Relaxed structures from a DFT study of Mn on As's site in As2Te3 (C2/m)

They can include metastable forms and reference structures, such as a clean host or a free molecule. Learned potentials proposed many of the starting structures, and made any amorphous part.

A periodic cell (As19MnTe30, charge +4), relaxed in r2SCAN+rVV10 with forces of up to 0.16 eV/Å left:
50
Lattice="-0.8559 0 9.9521 7.3066 -10.0542 0.0239 7.3066 10.0542 0.0239" pbc="T T T"
Te 5.306 -1.989 0.216
Te 5.309 2.001 0.211
Te 5.41 -6.03 0.37
Te 12.718 0.002 0.426
Te 5.419 6.039 0.361
As 2.816 -2.041 1.318
As 2.819 2.042 1.295
As 10.099 -0.002 1.43
As 10.144 -3.974 1.474
As 10.136 3.975 1.473
Te 7.536 -0.002 2.681
Te 7.57 4.094 2.846
Te 7.586 -4.094 2.859
Te 7.788 -8.271 3.33
Te 3.841 -4.025 3.254
Te 10.96 -1.992 3.35
Te 3.672 0.009 3.251
Te 3.859 4.029 3.262
Te 7.784 8.277 3.325
Te 10.947 2.005 3.353
As 8.507 -1.971 4.25
As 8.493 1.976 4.246
As 8.823 -5.956 4.422
As 8.799 5.951 4.415
Mn 1.744 0.008 4.58
As 5.183 -1.964 5.642
As 5.18 1.972 5.631
As 5.167 -6.072 5.663
As 5.166 6.077 5.651
As 12.498 0.005 5.766
Te 2.587 -1.87 6.333
Te 2.58 1.868 6.324
Te 10.009 -3.921 6.618
Te 10.006 3.925 6.629
Te 10.042 0.006 6.707
Te 6.176 -3.994 7.097
Te 6.173 3.998 7.087
Te 6.221 -8.021 7.201
Te 6.168 0.003 7.189
Te 6.224 8.032 7.193
As 3.478 -0.005 8.49
As 3.554 -4.163 8.599
As 3.565 4.173 8.593
As 10.885 -1.946 8.65
As 10.88 1.957 8.657
Te 8.315 -5.992 9.649
Te 0.978 0.002 9.575
Te 8.329 -2.021 9.652
Te 8.325 2.021 9.65
Te 8.311 6.003 9.654

A periodic cell (As19MnTe30, charge +4, net moment 4 μB), relaxed in r2SCAN+rVV10:
50
Lattice="-0.8559 0 9.9521 7.3066 -10.0542 0.0239 7.3066 10.0542 0.0239" pbc="T T T"
Te 5.393 2.067 0.249
Te 5.373 -6.069 0.345
Te 5.382 -2.059 0.255
Te 12.635 0.006 0.349
Te 5.375 6.074 0.344
As 10.075 -3.998 1.441
As 2.882 -1.993 1.415
As 10.056 -0.001 1.41
As 2.898 1.993 1.426
As 10.076 3.999 1.451
Te 7.505 0 2.726
Te 7.563 -4.093 2.837
Te 7.558 4.094 2.841
Te 7.701 -8.233 3.144
Te 4.018 0.001 3.103
Te 7.695 8.244 3.144
Te 3.767 -4.029 3.298
Te 10.943 -1.986 3.335
Te 10.944 1.989 3.339
Te 3.779 4.042 3.292
As 8.498 -2.013 4.275
As 8.501 2.008 4.28
As 8.674 -6.033 4.375
As 8.659 6.042 4.373
Mn 1.76 0.001 4.663
As 5.213 -6.048 5.677
As 5.213 -1.977 5.701
As 12.499 0.003 5.715
As 5.205 1.982 5.693
As 5.203 6.061 5.673
Te 10.02 -3.957 6.544
Te 2.647 -1.937 6.478
Te 2.646 1.943 6.475
Te 10.028 3.97 6.535
Te 10 0.004 6.595
Te 6.196 -4.004 7.149
Te 6.189 4.013 7.138
Te 6.213 -8.063 7.188
Te 6.265 0.004 7.19
Te 6.211 8.072 7.187
As 3.553 -4.145 8.629
As 10.834 -1.965 8.596
As 3.605 0.003 8.597
As 10.824 1.967 8.592
As 3.557 4.145 8.625
Te 8.276 -2.023 9.623
Te 1.07 0.006 9.623
Te 8.276 2.031 9.626
Te 8.315 -6.017 9.671
Te 8.315 6.014 9.67

A periodic cell (As19MnTe30, charge +2), relaxed in r2SCAN+rVV10 with forces of up to 0.18 eV/Å left:
50
Lattice="-0.8559 0 9.9521 7.3066 -10.0542 0.0239 7.3066 10.0542 0.0239" pbc="T T T"
Te 5.352 -1.996 0.231
Te 5.359 1.998 0.229
Te 5.424 -6.039 0.373
Te 12.703 0.005 0.391
Te 5.43 6.051 0.367
As 2.868 -2.032 1.338
As 2.875 2.035 1.337
As 10.116 0 1.427
As 10.161 -3.981 1.476
As 10.151 3.983 1.473
Te 7.507 -0.002 2.674
Te 7.552 -4.08 2.76
Te 7.541 4.085 2.754
Te 7.788 -8.32 3.238
Te 7.784 8.327 3.24
Te 3.75 -4.029 3.309
Te 3.733 0.002 3.292
Te 3.759 4.034 3.311
Te 10.919 -2 3.397
Te 10.907 2.009 3.394
As 8.452 -2.001 4.22
As 8.44 2.004 4.215
As 8.647 -5.995 4.336
As 8.638 5.998 4.331
Mn 1.779 0.004 4.595
As 5.254 -6.05 5.707
As 5.203 -1.979 5.673
As 5.202 1.982 5.669
As 5.248 6.057 5.704
As 12.586 0.007 5.784
Te 2.603 -1.875 6.325
Te 2.604 1.881 6.327
Te 10.088 -3.989 6.605
Te 10.11 0.009 6.649
Te 10.09 3.997 6.598
Te 6.281 -8.028 7.235
Te 6.215 -3.97 7.158
Te 6.229 0 7.155
Te 6.212 3.973 7.152
Te 6.279 8.039 7.228
As 3.529 0 8.478
As 3.576 -4.18 8.588
As 10.894 -1.941 8.604
As 10.894 1.952 8.608
As 3.585 4.185 8.586
Te 8.343 -2.004 9.631
Te 1.04 0.004 9.565
Te 8.341 2.003 9.63
Te 8.349 -5.999 9.665
Te 8.343 6.001 9.659

A periodic cell (As19MnTe30, charge +2, net moment 2 μB), relaxed in r2SCAN+rVV10 with forces of up to 0.10 eV/Å left:
50
Lattice="-0.8559 0 9.9521 7.3066 -10.0542 0.0239 7.3066 10.0542 0.0239" pbc="T T T"
Te 5.362 -2.031 0.256
Te 5.371 2.037 0.257
Te 5.396 -6.032 0.37
Te 12.678 0.006 0.377
Te 5.402 6.042 0.369
As 2.863 -1.993 1.4
As 10.1 -0.003 1.428
As 2.871 1.998 1.403
As 10.131 -3.991 1.474
As 10.126 3.993 1.476
Te 7.511 -0.001 2.699
Te 7.556 -4.067 2.79
Te 7.549 4.068 2.795
Te 7.659 -8.209 3.111
Te 3.94 0.002 3.15
Te 7.652 8.222 3.118
Te 3.74 -4.026 3.311
Te 3.751 4.032 3.314
Te 10.962 -1.987 3.376
Te 10.957 1.992 3.376
As 8.494 -2.006 4.238
As 8.491 2.002 4.239
As 8.627 -6.032 4.348
As 8.618 6.038 4.347
Mn 1.705 0.003 4.66
As 5.173 -1.969 5.648
As 5.172 1.976 5.644
As 5.213 -6.056 5.696
As 5.21 6.065 5.696
As 12.554 0.006 5.774
Te 2.603 -1.95 6.451
Te 2.606 1.956 6.45
Te 10.047 -3.964 6.582
Te 10.074 0.005 6.648
Te 10.047 3.973 6.573
Te 6.19 -3.97 7.12
Te 6.226 0.001 7.141
Te 6.191 3.976 7.114
Te 6.263 -8.039 7.223
Te 6.263 8.053 7.22
As 3.536 -4.156 8.607
As 10.874 -1.963 8.614
As 3.564 0.003 8.595
As 10.869 1.969 8.614
As 3.546 4.157 8.61
Te 8.326 -2.011 9.624
Te 1.036 0.006 9.609
Te 8.326 2.009 9.625
Te 8.334 -5.983 9.671
Te 8.329 5.985 9.667

A periodic cell (As19MnTe30, net moment 4 μB), relaxed in r2SCAN+rVV10 with forces of up to 0.12 eV/Å left:
50
Lattice="-0.8559 0 9.9521 7.3066 -10.0542 0.0239 7.3066 10.0542 0.0239" pbc="T T T"
Te 5.403 -6.011 0.337
Te 5.353 -2.02 0.3
Te 12.741 0.003 0.313
Te 5.355 2.025 0.302
Te 5.404 6.022 0.336
As 10.096 -4.007 1.39
As 10.181 0.002 1.427
As 10.095 4.013 1.388
As 2.848 -1.951 1.561
As 2.851 1.957 1.562
Te 7.634 0.002 2.72
Te 7.581 -4.019 2.799
Te 7.577 4.027 2.796
Te 7.647 -8.168 3.121
Te 7.647 8.177 3.123
Te 3.955 0.002 3.246
Te 3.745 -4.043 3.336
Te 11.062 -1.993 3.316
Te 11.058 2 3.314
Te 3.753 4.047 3.336
As 8.623 -2.003 4.246
As 8.619 2.008 4.242
As 8.635 -5.997 4.371
As 8.628 5.999 4.37
Mn 1.675 0.001 4.681
As 5.088 -1.989 5.603
As 5.078 1.994 5.599
As 5.188 -6.011 5.691
As 12.535 0.004 5.745
As 5.182 6.016 5.69
Te 2.529 -1.966 6.469
Te 2.522 1.969 6.467
Te 10.025 -3.97 6.564
Te 10.076 0.004 6.628
Te 10.028 3.975 6.563
Te 6.157 0.003 7.045
Te 6.185 -3.936 7.088
Te 6.184 3.937 7.081
Te 6.25 -8.022 7.194
Te 6.25 8.03 7.19
As 3.528 -4.079 8.643
As 10.87 -1.967 8.571
As 10.87 1.976 8.573
As 3.532 4.083 8.648
As 3.512 0.001 8.684
Te 8.331 -1.993 9.589
Te 8.33 1.997 9.589
Te 8.335 -6.018 9.679
Te 1.003 0.004 9.701
Te 8.332 6.022 9.675

A periodic cell (As19MnTe30, charge -2, net moment 4 μB), relaxed in r2SCAN+rVV10 with forces of up to 0.11 eV/Å left:
50
Lattice="-0.8559 0 9.9521 7.3066 -10.0542 0.0239 7.3066 10.0542 0.0239" pbc="T T T"
Te 5.302 2.02 0.349
Te 5.404 -5.988 0.359
Te 5.31 -2.008 0.355
Te 12.754 0.002 0.375
Te 5.392 5.993 0.354
As 10.108 -4.047 1.358
As 10.22 0.004 1.445
As 10.124 4.051 1.368
As 2.785 -1.953 1.516
As 2.787 1.948 1.524
Te 7.476 -3.959 2.725
Te 7.574 0.006 2.712
Te 7.483 3.964 2.724
Te 7.488 -8.159 3.001
Te 7.489 8.156 2.999
Te 3.768 0.003 3.233
Te 11.019 -2.01 3.339
Te 11.024 2.018 3.338
Te 3.59 -4.024 3.368
Te 3.583 4.028 3.361
As 8.4 -5.991 4.222
As 8.56 -1.997 4.204
As 8.567 2.005 4.205
As 8.405 5.995 4.224
Mn 1.462 0 4.645
As 5.238 -1.994 5.729
As 5.221 2.005 5.717
As 5.376 -6.019 5.796
As 12.646 0.001 5.816
As 5.365 6.024 5.789
Te 10.171 -3.987 6.527
Te 2.693 -1.976 6.486
Te 2.678 1.977 6.484
Te 10.183 3.993 6.534
Te 10.165 0.008 6.616
Te 6.288 -3.933 7.211
Te 6.242 0.017 7.163
Te 6.279 3.94 7.201
Te 6.346 -8.053 7.268
Te 6.341 8.054 7.265
As 3.556 -4.027 8.616
As 10.901 -1.999 8.587
As 3.486 0 8.597
As 10.904 2.003 8.583
As 3.542 4.032 8.61
Te 8.324 -6.011 9.596
Te 8.368 -1.975 9.59
Te 0.989 -0.004 9.63
Te 8.374 1.987 9.589
Te 8.335 6.013 9.598

A periodic cell (As19MnTe30, charge -4, net moment 4 μB), relaxed in r2SCAN+rVV10 with forces of up to 0.14 eV/Å left:
50
Lattice="-0.8559 0 9.9521 7.3066 -10.0542 0.0239 7.3066 10.0542 0.0239" pbc="T T T"
Te 5.337 -6.047 0.241
Te 5.4 -2.056 0.196
Te 12.669 0.007 0.156
Te 5.397 2.057 0.189
Te 5.342 6.058 0.236
As 10.097 -3.976 1.52
As 2.941 -1.87 1.502
As 2.939 1.872 1.496
As 10.092 3.981 1.524
As 10.186 0.004 1.836
Te 7.638 -4.041 2.95
Te 7.724 0.006 2.989
Te 7.631 4.055 2.952
Te 7.79 -8.28 3.105
Te 7.786 8.277 3.101
Te 11.388 -2.006 3.202
Te 4.06 0.007 3.191
Te 11.375 2.015 3.208
Te 3.856 -3.987 3.341
Te 3.865 3.99 3.34
As 8.734 -6.048 4.36
As 8.73 6.056 4.37
As 8.605 -2.075 4.697
Mn 1.758 -0.006 4.721
As 8.578 2.073 4.674
As 4.825 -6.092 5.517
As 6.115 -2.043 5.504
As 12 0.004 5.541
As 6.09 2.041 5.498
As 4.832 6.1 5.512
Te 2.578 -1.874 6.437
Te 2.562 1.873 6.441
Te 9.674 -4.033 6.547
Te 9.672 4.039 6.549
Te 9.552 0.003 6.65
Te 5.925 -8.085 6.924
Te 5.936 8.096 6.92
Te 6.256 -4.207 6.988
Te 6.251 4.207 6.98
Te 6.267 0.002 7.232
As 3.342 -0.001 8.249
As 3.458 -3.975 8.686
As 10.688 -1.98 8.653
As 10.684 1.999 8.651
As 3.458 3.979 8.687
Te 8.295 -6.102 9.698
Te 1.005 -0.001 9.7
Te 8.295 6.11 9.7
Te 8.205 -2.06 9.771
Te 8.203 2.068 9.769

A periodic cell (As19MnTe30, charge -3, net moment 5 μB), relaxed in r2SCAN+rVV10:
50
Lattice="-0.8559 0 9.9521 7.3066 -10.0542 0.0239 7.3066 10.0542 0.0239" pbc="T T T"
Te 5.295 -2.03 0.343
Te 5.292 2.042 0.345
Te 5.406 -5.993 0.384
Te 12.758 0.002 0.389
Te 5.393 5.999 0.383
As 10.081 -4.028 1.357
As 10.196 0.005 1.418
As 10.097 4.034 1.36
As 2.736 -1.953 1.528
As 2.737 1.95 1.535
Te 7.519 0.005 2.607
Te 7.424 -3.999 2.691
Te 7.429 4.001 2.684
Te 7.483 -8.203 3.062
Te 7.486 8.201 3.06
Te 3.813 0.003 3.189
Te 3.557 -4.04 3.361
Te 10.937 -1.989 3.355
Te 10.939 1.997 3.356
Te 3.555 4.045 3.357
As 8.454 -1.989 4.127
As 8.455 2.002 4.128
As 8.385 -5.981 4.222
As 8.385 5.984 4.221
Mn 1.58 0.001 4.69
As 5.236 -1.992 5.743
As 5.222 2.006 5.736
As 5.433 -6.013 5.829
As 5.421 6.017 5.826
As 12.797 -0.011 5.871
Te 10.211 -3.962 6.508
Te 2.685 -1.997 6.502
Te 2.672 2.003 6.503
Te 10.223 3.97 6.509
Te 10.278 0.003 6.598
Te 6.322 -3.904 7.207
Te 6.261 0.018 7.153
Te 6.315 3.916 7.203
Te 6.408 -8.027 7.298
Te 6.407 8.022 7.306
As 3.568 -4.063 8.63
As 10.928 -1.979 8.582
As 3.493 0.003 8.644
As 10.932 1.98 8.574
As 3.555 4.065 8.63
Te 8.366 -1.97 9.533
Te 8.371 1.982 9.53
Te 8.309 -5.986 9.598
Te 0.959 -0.002 9.634
Te 8.317 5.989 9.598

A periodic cell (As19MnTe30, charge -1, net moment 5 μB), relaxed in r2SCAN+rVV10:
50
Lattice="-0.8559 0 9.9521 7.3066 -10.0542 0.0239 7.3066 10.0542 0.0239" pbc="T T T"
Te 5.407 -5.986 0.339
Te 5.33 -2.006 0.328
Te 5.327 2.019 0.328
Te 5.406 5.993 0.337
Te 12.768 0.005 0.367
As 10.137 -4.051 1.369
As 10.139 4.052 1.375
As 2.83 -1.949 1.535
As 10.24 0.002 1.456
As 2.829 1.949 1.535
Te 7.521 -3.96 2.747
Te 7.614 0.003 2.723
Te 7.522 3.962 2.747
Te 7.534 -8.115 3.01
Te 7.534 8.119 3.01
Te 11.075 -2.014 3.348
Te 3.83 0.002 3.251
Te 11.075 2.017 3.35
Te 3.665 -4.032 3.363
Te 3.664 4.036 3.36
As 8.616 -1.995 4.229
As 8.618 1.997 4.231
As 8.479 -5.98 4.259
As 8.479 5.983 4.26
Mn 1.503 0.002 4.651
As 5.271 -6.018 5.739
As 5.142 -1.999 5.668
As 5.137 2.004 5.664
As 5.266 6.027 5.735
As 12.549 0.006 5.762
Te 2.621 -1.972 6.505
Te 2.617 1.982 6.507
Te 10.1 -3.979 6.567
Te 10.093 0.004 6.63
Te 10.105 3.985 6.569
Te 6.198 0.004 7.114
Te 6.301 -8.046 7.226
Te 6.232 -3.941 7.171
Te 6.23 3.949 7.163
Te 6.297 8.054 7.222
As 3.534 -4.029 8.601
As 10.897 -1.993 8.593
As 3.485 0.004 8.61
As 10.897 2 8.591
As 3.533 4.035 8.598
Te 8.338 -6.016 9.629
Te 8.378 -1.976 9.618
Te 8.379 1.98 9.617
Te 8.338 6.016 9.631
Te 1.003 -0.002 9.664

A periodic cell (As19MnTe30, charge +1, net moment 3 μB), relaxed in r2SCAN+rVV10:
50
Lattice="-0.8559 0 9.9521 7.3066 -10.0542 0.0239 7.3066 10.0542 0.0239" pbc="T T T"
Te 5.396 -6.046 0.35
Te 5.403 -2.035 0.279
Te 12.661 0.004 0.346
Te 5.406 2.04 0.273
Te 5.403 6.053 0.348
As 10.133 -4.005 1.439
As 10.111 0 1.394
As 10.125 4.009 1.439
As 2.923 -1.983 1.476
As 2.929 1.989 1.474
Te 7.506 -0.002 2.697
Te 7.553 -4.066 2.761
Te 7.542 4.069 2.76
Te 7.677 -8.205 3.094
Te 7.668 8.213 3.093
Te 3.739 -4.052 3.327
Te 10.959 -1.991 3.342
Te 4.014 0.002 3.262
Te 10.953 1.998 3.339
Te 3.75 4.056 3.328
As 8.506 -2.018 4.218
As 8.499 2.017 4.214
As 8.61 -6.02 4.329
As 8.597 6.022 4.325
Mn 1.707 0.002 4.681
As 5.198 -1.959 5.649
As 5.19 1.965 5.646
As 5.236 -6.033 5.712
As 5.234 6.042 5.71
As 12.552 0.006 5.754
Te 2.637 -1.958 6.451
Te 2.633 1.962 6.454
Te 10.062 -3.98 6.563
Te 10.084 0.004 6.604
Te 10.063 3.985 6.562
Te 6.231 -3.963 7.128
Te 6.264 0.003 7.133
Te 6.228 3.969 7.123
Te 6.273 -8.046 7.217
Te 6.272 8.058 7.213
As 3.553 -4.117 8.62
As 10.851 -1.973 8.56
As 3.57 0 8.63
As 10.849 1.981 8.56
As 3.558 4.123 8.619
Te 8.315 -2.017 9.581
Te 8.315 2.02 9.581
Te 8.369 -6.048 9.689
Te 1.066 0.003 9.657
Te 8.364 6.055 9.686

A periodic cell (As19MnTe30, charge +4), relaxed in r2SCAN+rVV10 with forces of up to 0.12 eV/Å left:
50
Lattice="-0.8559 0 9.9521 7.3066 -10.0542 0.0239 7.3066 10.0542 0.0239" pbc="T T T"
Te 5.424 -1.885 0.192
Te 5.421 1.891 0.187
Te 5.393 -6.098 0.361
Te 12.691 0 0.398
Te 5.399 6.099 0.357
As 10.135 -3.917 1.363
As 10.171 -0.001 1.426
As 10.123 3.916 1.359
As 3.026 -2.108 1.51
As 3.023 2.116 1.504
Te 7.318 -0.003 2.631
Te 7.387 -4.052 2.682
Te 7.379 4.044 2.673
Te 7.588 -8.071 2.826
Te 7.59 8.062 2.825
Te 3.656 -4.039 3.432
Te 10.796 2.046 3.441
Te 3.659 4.026 3.444
Te 10.803 -2.046 3.45
Te 3.784 -0.006 3.482
As 8.261 -2.025 4.163
As 8.255 2.022 4.16
As 8.449 -6.037 4.318
As 1.307 -0.002 4.328
As 8.444 6.024 4.31
As 5.196 -2.081 5.633
As 5.194 2.077 5.637
As 5.322 -6.041 5.744
As 12.663 0.007 5.726
As 5.32 6.049 5.737
Te 10.175 0.003 6.53
Te 10.119 -4.04 6.631
Te 10.12 4.052 6.648
Te 2.828 -1.877 6.818
Te 2.824 1.869 6.813
Te 6.283 -4.027 7.194
Te 6.279 4.032 7.189
Te 6.306 -8.063 7.261
Te 5.929 -0.006 7.253
Te 6.306 8.07 7.255
As 10.937 -1.926 8.544
As 10.937 1.932 8.55
As 3.595 -4.132 8.562
Mn 3.63 -0.005 8.557
As 3.605 4.134 8.551
Te 8.384 -1.981 9.602
Te 8.382 1.965 9.597
Te 8.399 -6.079 9.694
Te 1.448 -0.003 9.658
Te 8.392 6.078 9.689

A periodic cell (As19MnTe30, charge +4, atomic moments summing to 2.4 μB), relaxed in r2SCAN+rVV10:
50
Lattice="-0.8559 0 9.9521 7.3066 -10.0542 0.0239 7.3066 10.0542 0.0239" pbc="T T T"
Te 5.416 -1.914 0.273
Te 5.424 1.904 0.283
Te 5.405 -6.054 0.38
Te 5.411 6.056 0.388
Te 12.729 0 0.458
As 10.15 -3.967 1.383
As 10.146 3.97 1.383
As 2.911 -2.033 1.46
As 10.17 0.001 1.452
As 2.914 2.032 1.461
Te 7.392 -4.028 2.65
Te 7.353 0 2.625
Te 7.391 4.029 2.654
Te 7.507 -8.041 2.76
Te 7.507 8.041 2.765
Te 3.641 -4.073 3.405
Te 3.669 0.002 3.423
Te 3.636 4.076 3.406
Te 10.803 -1.988 3.475
Te 10.803 1.984 3.476
As 8.266 -2.009 4.159
As 1.171 0 4.241
As 8.265 2.005 4.16
As 8.442 -6.034 4.26
As 8.448 6.034 4.261
As 5.196 -2.105 5.63
As 5.206 2.104 5.642
As 5.377 -6.061 5.792
As 12.727 0 5.799
As 5.375 6.056 5.798
Te 10.224 -0.007 6.611
Te 10.192 -4.001 6.677
Te 2.779 -1.949 6.694
Te 2.783 1.954 6.7
Te 10.189 3.986 6.662
Te 6.308 -3.992 7.212
Te 6 -0.004 7.182
Te 6.318 3.991 7.222
Te 6.357 -8.056 7.315
Te 6.356 8.056 7.316
Mn 3.611 0.001 8.473
As 3.644 -4.11 8.576
As 10.965 -1.956 8.592
As 10.967 1.958 8.595
As 3.654 4.109 8.586
Te 8.406 -1.976 9.596
Te 8.405 1.973 9.599
Te 8.418 -6.026 9.654
Te 1.216 -0.001 9.677
Te 8.413 6.024 9.655

A periodic cell (As19MnTe30, charge +2), relaxed in r2SCAN+rVV10 with forces of up to 0.12 eV/Å left:
50
Lattice="-0.8559 0 9.9521 7.3066 -10.0542 0.0239 7.3066 10.0542 0.0239" pbc="T T T"
Te 5.433 -1.919 0.192
Te 5.423 1.904 0.195
Te 5.378 -6.098 0.365
Te 12.635 -0.018 0.402
Te 5.367 6.072 0.37
As 10.115 -3.958 1.361
As 10.097 -0.012 1.377
As 10.136 3.935 1.385
As 3.032 -2.057 1.508
As 3.019 2.051 1.496
Te 7.344 -4.066 2.632
Te 7.283 -0.003 2.572
Te 7.372 4.056 2.672
Te 7.548 -8.078 2.783
Te 7.578 8.048 2.797
Te 3.683 -4.059 3.438
Te 10.753 -2.025 3.399
Te 10.771 1.983 3.398
Te 3.644 4.038 3.421
Te 3.741 -0.004 3.493
As 8.214 -2.024 4.102
As 8.235 1.997 4.119
As 8.439 -6.046 4.258
As 1.239 -0.002 4.3
As 8.483 6.031 4.292
As 5.307 -6.07 5.75
As 5.285 -2.107 5.676
As 5.285 2.085 5.681
As 12.628 -0.011 5.769
As 5.34 6.054 5.756
Te 10.151 -4.031 6.589
Te 10.145 -0.018 6.572
Te 10.126 4.002 6.607
Te 2.894 -1.856 6.787
Te 2.889 1.831 6.796
Te 6.319 -4.062 7.205
Te 6.326 4.039 7.218
Te 6.285 -8.084 7.28
Te 5.973 -0.006 7.292
Te 6.296 8.066 7.29
As 10.898 -1.968 8.545
Mn 3.651 -0.003 8.53
As 10.899 1.953 8.549
As 3.604 -4.101 8.57
As 3.601 4.094 8.562
Te 8.348 -2.04 9.556
Te 1.422 -0.024 9.618
Te 8.354 2.024 9.576
Te 8.41 -6.128 9.655
Te 8.42 6.104 9.683

A periodic cell (As19MnTe30, charge +2, atomic moments summing to 2.4 μB), relaxed in r2SCAN+rVV10 with forces of up to 0.12 eV/Å left:
50
Lattice="-0.8559 0 9.9521 7.3066 -10.0542 0.0239 7.3066 10.0542 0.0239" pbc="T T T"
Te 5.426 -1.929 0.284
Te 5.433 1.926 0.287
Te 5.392 -6.046 0.375
Te 12.709 -0.003 0.446
Te 5.4 6.054 0.371
As 10.163 -3.962 1.403
As 10.148 3.958 1.393
As 2.938 -2.019 1.462
As 10.171 -0.002 1.46
As 2.936 2.023 1.453
Te 7.375 -0.004 2.635
Te 7.416 -4.052 2.685
Te 7.411 4.052 2.684
Te 7.513 -8.029 2.76
Te 7.514 8.031 2.767
Te 3.691 -4.033 3.437
Te 3.665 0.001 3.425
Te 3.69 4.031 3.436
Te 10.837 -2.009 3.484
Te 10.83 2.005 3.481
As 8.31 -2.016 4.163
As 1.166 0.003 4.228
As 8.302 2.012 4.16
As 8.502 -6.062 4.278
As 8.503 6.06 4.281
As 5.184 -2.128 5.602
As 5.212 2.116 5.624
As 5.324 -6.065 5.785
As 12.659 0.005 5.804
As 5.327 6.063 5.785
Te 10.175 0.001 6.633
Te 10.155 -4.007 6.659
Te 2.785 -1.935 6.685
Te 2.8 1.937 6.683
Te 10.15 4 6.658
Te 6.293 -4.005 7.191
Te 6.01 -0.01 7.166
Te 6.305 4.009 7.201
Te 6.325 -8.055 7.296
Te 6.323 8.061 7.293
Mn 3.646 0.001 8.472
As 3.607 -4.104 8.572
As 10.934 -1.964 8.586
As 10.94 1.966 8.595
As 3.62 4.103 8.578
Te 8.395 -1.991 9.622
Te 1.25 -0.004 9.641
Te 8.394 1.98 9.62
Te 8.405 -6.019 9.655
Te 8.397 6.019 9.656

A periodic cell (As19MnTe30, atomic moments summing to 3.8 μB), relaxed in r2SCAN+rVV10:
50
Lattice="-0.8559 0 9.9521 7.3066 -10.0542 0.0239 7.3066 10.0542 0.0239" pbc="T T T"
Te 5.397 1.951 0.22
Te 5.492 -2.02 0.328
Te 5.426 -6.073 0.397
Te 5.384 6.023 0.35
Te 12.728 -0.007 0.481
As 10.136 -3.953 1.406
As 3.009 -2.046 1.449
As 10.202 -0.005 1.439
As 2.927 2.014 1.407
As 10.16 3.933 1.393
Te 7.383 -0.01 2.61
Te 7.452 4.048 2.714
Te 7.464 -4.073 2.75
Te 7.591 -8.026 2.922
Te 7.6 8.03 2.872
Te 10.876 -1.982 3.432
Te 3.802 0.001 3.403
Te 3.805 4.077 3.423
Te 3.779 -4.073 3.462
Te 10.859 1.989 3.474
As 8.354 -2.001 4.151
As 8.34 1.983 4.153
As 1.327 -0.005 4.328
As 8.607 6.053 4.348
As 8.659 -6.077 4.407
As 5.019 -2.085 5.548
As 4.944 2.135 5.468
As 5.31 -6.04 5.77
As 5.266 6.071 5.753
As 12.69 -0.003 5.852
Te 10.091 -3.934 6.649
Te 10.206 0.005 6.633
Te 2.554 2.067 6.552
Te 2.629 -2.002 6.676
Te 10.155 3.975 6.669
Te 6.253 -3.958 7.125
Te 5.84 0.02 7.097
Te 6.19 3.98 7.085
Te 6.341 -8.035 7.322
Te 6.321 8.024 7.324
Mn 3.546 -0.023 8.466
As 3.57 4.107 8.535
As 3.672 -4.108 8.634
As 10.945 -1.975 8.602
As 10.963 1.975 8.595
Te 8.397 -1.98 9.597
Te 8.409 2.007 9.586
Te 8.373 -6.024 9.663
Te 1.184 -0.014 9.708
Te 8.433 6.025 9.668

A periodic cell (As19MnTe30, charge -2), relaxed in r2SCAN+rVV10 with forces of up to 0.15 eV/Å left:
50
Lattice="-0.8559 0 9.9521 7.3066 -10.0542 0.0239 7.3066 10.0542 0.0239" pbc="T T T"
Te 5.439 -1.965 0.133
Te 5.467 1.725 0.071
Te 5.42 6.007 0.305
Te 5.381 -6.065 0.41
Te 12.619 -0.05 0.382
As 2.991 -2.008 1.346
As 3.038 1.844 1.283
As 10.242 -4.129 1.382
As 10.098 -0.031 1.409
As 10.171 4.058 1.547
Te 7.586 -8.09 2.764
Te 7.497 -4.112 2.771
Te 7.436 -0.061 2.811
Te 7.475 4.065 2.753
Te 7.531 8.061 2.841
Te 3.774 -4.021 3.428
Te 10.944 -2.046 3.398
Te 3.807 -0.063 3.399
Te 3.819 3.964 3.357
Te 10.944 1.978 3.465
As 8.628 -6.133 4.241
As 8.422 2.014 4.216
As 8.488 -2.111 4.274
As 1.318 -0.027 4.254
As 8.63 6.135 4.331
As 4.945 6.117 5.561
As 5.199 -5.971 5.75
As 12.422 0.067 5.72
As 5.58 2.193 5.663
As 4.798 -1.52 6.313
Te 9.985 0.006 6.649
Te 3.12 1.744 6.623
Te 9.866 -4.087 6.672
Te 10.031 3.995 6.651
Te 2.269 -2.056 6.866
Te 6.267 4.286 7.074
Te 6.049 8.04 7.127
Te 6.206 -8.051 7.208
Te 6.143 -3.969 7.22
Te 6.447 0.356 7.406
Mn 3.944 -0.251 8.148
As 10.81 -2.01 8.543
As 3.643 3.904 8.491
As 3.588 -4.154 8.619
As 10.842 2.013 8.629
Te 1.561 -0.086 9.391
Te 8.455 -6.165 9.6
Te 8.304 -2.055 9.678
Te 8.34 2.073 9.716
Te 8.351 5.989 9.719

A periodic cell (As19MnTe30, charge -2, atomic moments summing to 4 μB), relaxed in r2SCAN+rVV10 with forces of up to 0.11 eV/Å left:
50
Lattice="-0.8559 0 9.9521 7.3066 -10.0542 0.0239 7.3066 10.0542 0.0239" pbc="T T T"
Te 5.429 -2.008 0.315
Te 5.428 2.01 0.313
Te 5.374 -6.055 0.373
Te 5.371 6.055 0.377
Te 12.63 0 0.481
As 2.901 -1.961 1.366
As 10.079 0 1.423
As 2.9 1.962 1.363
As 10.149 -4.052 1.46
As 10.152 4.051 1.458
Te 7.439 -4.14 2.748
Te 7.35 -0.003 2.668
Te 7.531 -8.024 2.848
Te 7.442 4.139 2.752
Te 7.534 8.022 2.848
Te 3.736 -4.069 3.373
Te 10.825 -2.004 3.413
Te 3.737 -0.001 3.361
Te 10.829 2.003 3.413
Te 3.734 4.07 3.374
As 8.325 -2.032 4.146
As 8.329 2.032 4.147
As 1.272 0 4.238
As 8.589 -6.075 4.336
As 8.593 6.075 4.338
As 5.243 -2.08 5.666
As 5.243 2.077 5.667
As 5.324 -6.094 5.816
As 5.327 6.09 5.817
As 12.676 -0.004 5.893
Te 10.145 -3.974 6.624
Te 2.771 -2.027 6.58
Te 10.173 -0.003 6.588
Te 2.771 2.027 6.581
Te 10.144 3.972 6.625
Te 6.207 0 7.054
Te 6.3 -4.006 7.193
Te 6.299 4.008 7.195
Te 6.337 -8.049 7.345
Te 6.338 8.044 7.346
Mn 3.667 0 8.473
As 3.615 -4.06 8.576
As 10.857 -1.984 8.633
As 10.856 1.979 8.63
As 3.614 4.061 8.575
Te 8.375 -6.048 9.607
Te 8.325 -2.011 9.602
Te 8.324 2.009 9.604
Te 8.375 6.047 9.607
Te 1.075 -0.003 9.668
